DFT results

Compound & expt. & Functional & Volume [Å³/atom] \\
\hline
orthorhombic calcium zirconium oxide & volume = 12.87 Å³/atom (diffraction) & SevenNet-l3i5 (machine-learned potential) & 13 \\